Calculated properties

r2SCAN gives cubic spinel ZnGa2O4 (under uniaxial strain of +1.6% in the [001] direction, other dimensions fixed) a conduction-band effective mass of 0.25 m₀.
r2SCAN predicts that H-type La2Si2O7 (space group P-1) (-0.75% uniaxial strain along [010]) (remark: without LO-TO splitting) has a top zone-centre optical mode of 1033 cm⁻¹.
HSE06 gives Ru2IrO6 (space group P-3m1) (+0.8% (0001) biaxial strain) a calculated bandgap of 0.00 eV.
Experimentally, unstrained CoO (Fm-3m) has a volume of 9.68 Å³/atom (diffraction). rigid-ion Morse (force field) predicts that rock-salt CoO (+0.8% (110) biaxial strain) (remark: not the ground state) has a cell volume per atom of 9.7 Å^3/atom.
Experiment gives USb2 (P4/nmm) a band gap of 0 eV (a metal, no gap). HSE12 predicts that USb2 (space group Pnma) has a calculated bandgap of 0.00 eV.
MGGAC gives LiCoF4 (space group Cmmm) (remark: not the ground state) a calculated bandgap of 1.40 eV.
PBEsol gives Co3NiGe4 (space group C2/m) a cell volume per atom of 12.9 Å^3/atom.
HSE06 gives VRu7 (space group Fm-3m) (lattice fixed to that of VNi7) (remark: doubtful) an electronic DOS in a window of about ±0.2 eV centered on the Fermi energy of 0.589 states/eV per atom.
r2SCAN gives Lu3Ru2Al (space group P4/mmm) an E_form of -0.52 eV atom⁻¹.
rVV10 predicts that C30H12O4 (space group P-1) has a maximum first-shell C–neighbour separation r_max of 1.463 angstrom.
MACE-MPA-0 (machine-learned potential) gives RhCu5 (space group P-3m1) a lowest zone-center optical phonon frequency (negative if imaginary) of 55.77 cm⁻¹.
WC predicts that Sn3SeTe2 (space group I4/mmm) has a cell volume per atom of 29.4 Å^3/atom.
PBEsol predicts that LaMnNP (space group P4/nmm) has a cell volume per atom of 14.5 Å^3/atom.
LDA gives Ga2BiSb (space group P-4m2) (33% unlike-species pairs, P-4m2 ordering) (remark: doubtful: it includes the strain energy of another functional's geometry) an energy measured from that of the P-4m2 ordering with an unlike-pair fraction of 17% of 0.617 meV/atom.
MACE-MPA-0+D3(BJ) (machine-learned potential) predicts that LiTlO (space group C2/m) has an E_form of -1.30 eV atom⁻¹.
PBEsol gives Mn3Sn2Se2 (space group R-3m) (FM state) a net magnetization of 0.75 μB/atom.
sX-LDA gives Ca5Se4Te (space group I4/m) a calculated direct band gap of 2.996 eV.
MACE-MPA-0 (machine-learned potential) predicts that SrHOCl (space group P63mc) ((11-20)-plane biaxial strain: +2.25%, cell clamped out of plane) has a ΔE vs. the undeformed cell of 4.353 meV/atom and an average in-plane stress (tensile positive) of 1.509 GPa.
HSE06 gives Zr5Au3 (space group P4/mmm) an E_form of -0.44 eV atom⁻¹.
PET-OMat-S (machine-learned potential) gives Cr2FeGa (space group F-43m) an E_form of 0.06 eV atom⁻¹.
r2SCAN predicts that TiNb3CN3 (space group R3m) (-4.5% biaxial strain in the (10-10) plane) has an electronic DOS in a window of about ±0.2 eV centered on the Fermi energy of 0.355 states/eV per atom, a ΔE vs. the undeformed cell of 83.51 meV/atom and an average in-plane stress (tensile positive) of -28.67 GPa.
HISS+SOC predicts that TiPt3Ag2 (space group Cmmm) has a cell volume per atom of 15.7 Å^3/atom.
PET-OMAD-S (machine-learned potential) gives TaCo2Al5 (space group I4/mmm) (pressurized to 6 GPa) a C44 of 119.5 GPa, a νH of 0.213, a vL (polycrystal) of 6.837 km/s, a polycrystalline transverse sound velocity of 4.128 km/s and a ΘD (elastic) of 578.7 K.
r2SCAN predicts that Ti2VAu (space group P42/mmc) has a calculated bandgap of 0.00 eV.